First-principles data

According to LDA (VWN), MgCdSSe [Pmm2] (-3% equibiaxial strain in (001)) has a calculated VBM–CBM gap of 1.42 eV.

According to DFT (LDA), TiWO5 [Pmn2_1] (remark: doubtful: it includes the strain energy of another functional's geometry) has an E_f of -2.79 eV per atom.

At the GW (G0W0@PBE) level, Al4SbP3 [P-43m] shows a calculated VBM–CBM gap of 1.15 eV.

At the PBE+D3(BJ) level, NbMo3S8 [Imm2] (uniaxially strained by -0.8% along [100]) shows an atomic volume of 17.4 A^3/atom.

According to DFT-PBE, Fe3CoB4 [Imm2] (uniaxially strained by +1% along [100], zero transverse strain) has an average nearest-neighbor distance ⟨d_NN⟩ of 1.968 Å, a minimum first-shell coordination distance d_min of B of 1.799 Å and a maximum first-shell B–neighbour separation r_max of 1.809 Å.

At the PET-MAD-S 1.6 (machine-learned potential) level, PdCu3InBi [P-6m2] shows an E_f of 0.08 eV per atom.

According to GFN1-xTB (tight binding), WMoS2Se2 [P-6m2] (-1% equibiaxial strain in (0001)) has an energy difference ΔE with respect to the unstrained lattice of 2.264 meV per atom and a mean biaxial stress (tension positive) of -2.021 GPa.

At the DFT (r2SCAN) level, rock-salt YN [Fm-3m] shows an atomic volume of 14.7 A^3/atom. Measurements on YN (Fm-3m) find a volume of 14.50 Å³/atom (diffraction).

At the DFT-PBE level, Fe2WMoO8 [P2] shows a magnetic moment of 0.67 μB/atom.

According to DFT-PBE, MoNbAg2Al4 [Pmm2] (-0.8% equibiaxial strain in (100)) has a N(E) within ~0.2 eV of E_F of 0.603 states/eV per atom.

At the hybrid DFT (HSE06) level, Sr2ZrTiO6 [P4mm] shows a calculated VBM–CBM gap of 4.12 eV.

At the DFT-PBE level, Ca3Cu7NiSn4 [P6_3mc] shows an atomic volume of 18.6 A^3/atom.

At the DFT (r2SCAN) level, Hf4MoN5 [R-3m] shows a N(E) within ~0.2 eV of E_F of 0.401 states/eV per atom.

According to PET-OMAD-S (machine-learned potential), ZrAgZnC2 [I-4m2] (-2.4% equibiaxial strain in (001)) (remark: without LO-TO splitting) has a highest phonon wavenumber at q = 0 (without LO–TO splitting) of 659 cm^-1.

According to MS2, RbNaBeF4 [P6_3] has a calculated minimum direct energy gap of 6.823 eV.

According to DFT-PBE, MgZnO2 [Pmn2_1] (uniaxially strained by -2.4% along [001]) has a wavenumber of the lowest-lying optical phonon at the Brillouin zone centre (negative if imaginary) of 76.02 cm^-1.

At the MACE-MPA-0 (machine-learned potential) level, La2ScAl3O9 [P-3m1] shows an E_f of -3.30 eV per atom.

At the MACE-MPA-0 (machine-learned potential) level, HfGe3O8 [Immm] (on the lattice of HfTi3O8) (remark: without LO-TO splitting) shows a highest phonon wavenumber at q = 0 (without LO–TO splitting) of 757 cm^-1.

According to DFT-PBEsol, CsCl-type TiFe (+1.2% equibiaxial strain in (001)) has a crystal density of 6.816 g cm⁻³, an average nearest-neighbor distance ⟨d_NN⟩ of 2.541 Å, a minimum first-shell coordination distance d_min of Fe of 2.541 Å, a maximum first-shell Fe–neighbour separation r_max of 2.541 Å and a (001) out-of-plane strain of -0.559 %. Experiment gives unstrained TiFe (CsCl type, Pm-3m) a density of 6.5 g/cm³.

At the HSEsol level, ScAlN2 [P4/mmm] shows a calculated VBM–CBM gap of 1.78 eV.

According to PET-OMAD-S (machine-learned potential), ZrNbSi2 [Pmmm] has a wavenumber of the lowest-lying optical phonon at the Brillouin zone centre (negative if imaginary) of -86.67 cm^-1.

According to SevenNet-0+D3(BJ) (machine-learned potential), Hf2Zr3O10 [R-3m] has an E_f of -3.47 eV per atom.

According to PET-OMat-S (machine-learned potential), TiCo6Pb3Si3 [P3m1] (remark: without LO-TO splitting) has a highest phonon wavenumber at q = 0 (without LO–TO splitting) of 380 cm^-1.

At the LDA (VWN) level, In3AlO6 [R3] shows a m_e* of 0.21 m0.

At the DFT-PBEsol level, Zn2SeTe [P3m1] shows a m_e* of 0.09 m0.

According to GW (G0W0@PBE), 1T-HfS2 [P-3m1] (uniaxially strained by +2% along [11-20]) has a calculated minimum direct energy gap of 2.837 eV.

At the DFT-PBEsol level, SnGeSeTe [Pmm2] (+1.5% equibiaxial strain in (001)) shows an atomic volume of 27.8 A^3/atom.

According to DFT-PBEsol, calcite CaCO3 (at a pressure of 6 GPa) has a wavenumber of the lowest-lying optical phonon at the Brillouin zone centre (negative if imaginary) of 45.23 cm^-1, a mean electronic dielectric constant ε_∞ of 2.877, a direction-averaged n(0) of 1.696 and a birefringence Δn (n_e − n_o) of -0.204. As measured, CaCO3 (R-3c) at ambient pressure has a refractive index of 1.59 (293 K). As measured, CaCO3 (calcite, R-3c) at ambient pressure has an electronic permittivity of 2.182 (along c, extrapolated from visible refractive index, refractive index dispersion) and a size of the birefringence of 0.17 (single crystal, visible light).

At the rSCAN level, CsCl-type AuZn shows an atomic volume of 15.7 A^3/atom. Experiment gives it a volume of 16.23 Å³/atom (diffraction).

According to MEAM (force field), B1 AlN (-3% equibiaxial strain in (001)) (remark: without LO-TO splitting) has a highest phonon wavenumber at q = 0 (without LO–TO splitting) of 617 cm^-1. Experiment gives AlN (F-43m) a highest zone-centre phonon of 646 cm⁻¹ (film, infrared spectroscopic ellipsometry).

At the DFT-PBE level, SbAlPAs [R3m] shows an atomic volume of 27.0 A^3/atom.

At the DFT-PBEsol level, a two-dimensional structure of AgBP2S6 shows a reciprocal of the direction-averaged inverse hole effective mass of 0.810 m0.